Computed values

compound, symmetry, case, method, remark, electron work function [eV], lab value
MgAg2Cd, "Fm-3m, #225", "(110) slab, 4.7 Å film", PBEsol, -, 4.04, -
orthorhombic WP2, -, "(010) slab, 22.3 Å film", PBE, -, 4.94, -
CoTe2, -, "slab cut parallel to the (010) plane, about 9 Å thick", PBEsol, -, 4.78, -
Pd3P, Pnma, "(010) surface, 3.7 Å film", r2SCAN, -, 4.55, -
HfWO4, "Cmmm, #65", "(010) slab, 10.5 Å film", RPBE, -, 3.18, -
trigonal Ti2C, "R-3m, #166", "(11-20) slab, 7.7 Å film", PBE, -, 3.12, -
cubic YSn3, -, "(111) slab, 10.7 Å film", r2SCAN, -, 3.89, -
Au, -, "(111) slab, 21.2 Å film", PBE, -, 5.15, "work function 5.3 eV (single crystal, (111) face)"
AuSe, "C2/m, #12", "(010) slab, 5.6 Å film", PBEsol, -, 4.83, -
TiGeSi, "P2/c, #13", "(001) slab, 6.1 Å film", LDA, -, 4.74, -
tetragonal FeTe, "P4/nmm, #129", "isolated sheet, 2 layers", PBE+D3(BJ), -, 4.32, "FeTe (P4/nmm): work function 4.43 eV (film, 10 layers, (001) face, UPS)"
3R-CuRhO2, -, "(10-10) slab, 3.6 Å film", PBEsol, -, 5.48, -
rutile VO2, "P42/mnm, #136", "(100) slab, 9.1 Å film", PBEsol, -, 5.73, VO2 (P21/c): work function 4.81 eV
IrSi, "P213, #198", "(001) slab, 7.1 Å film", PBEsol, -, 4.79, IrSi (Pnma): work function 5.08 eV (photoemission in UHV)
PdNiGe, "P4/nmm, #129", "(100) slab, 3.6 Å film", PBEsol, -, 4.87, -
NbMo2, "P-3m1, #164", "(10-10) slab, 13.1 Å film", AM05, "doubtful: the cells may differ in a second way, such as a distortion that only some of them made, so their differences needn't come from the stated change", 3.75, -
InAlSTe2, -, "I dopant on a Te site (I_Te) (6-fold site) in a sheet, 7.14% I", PBE, doubtful, 5.34, -
Ti2ZrCN2, "P3m1, #156", "(11-20) slab, 6.2 Å film", r2SCAN, -, 3.22, -
TaNbAs2, "Imm2, #44", "(010) slab, 5.2 Å film", HSE06, -, 4.65, -
Ti3CoPd2Ge3, "Amm2, #38", "(110) slab, 5.3 Å film", PBE, -, 4.32, -
1T-TiTe2, -, "isolated sheet, 5 layers", rev-vdW-DF2, -, 5.06, "TiTe2 (1T-CdI2 type, P-3m1): work function 5.5 eV ((001) face, very-low-energy electron diffraction)"
TaW, "Cmmm, #65", "(010) slab, 9.3 Å film", PBEsol, -, 4.84, -
TaC, -, "slab cut parallel to the (001) plane, about 9 Å thick", PW91, -, 3.54, -
Sb2SeTe2, -, "Br dopant on a Se site (Br_Se) in a sheet, under +0.75% of biaxial strain in its plane, 25% Br", revPBE, doubtful, 4.37, -
BC8, -, "isolated sheet, close pair", PBE, doubtful, 5.06, -
ScInN2, "R-3m, #166", "(10-10) slab, 5.6 Å film", PW91, -, 4.58, -
Zr2Ti2CrN5, Immm, "(010) surface, 8.7 Å film", r2SCAN, -, 2.74, -
LuScP2, "P4/mmm, #123", "(110) slab, 8.2 Å film", PBE, -, 3.99, -
NbSe2, "P63/mmc, #194", "isolated sheet, 2 layers", vdW-DF-cx, -, 5.68, NbSe2 (P63/mmc): work function 5.9 eV
TaNbCN, "Cm, #8", "(010) slab, 4.5 Å film", LDA, -, 4.00, -
V2SbTeS, "P21/m, #11", "(010) slab, 9.9 Å film", PBEsol, -, 4.58, -
Ti2Sn, P63/mmc, "(11-20) surface, 9.4 Å film", PBE, -, 4.26, -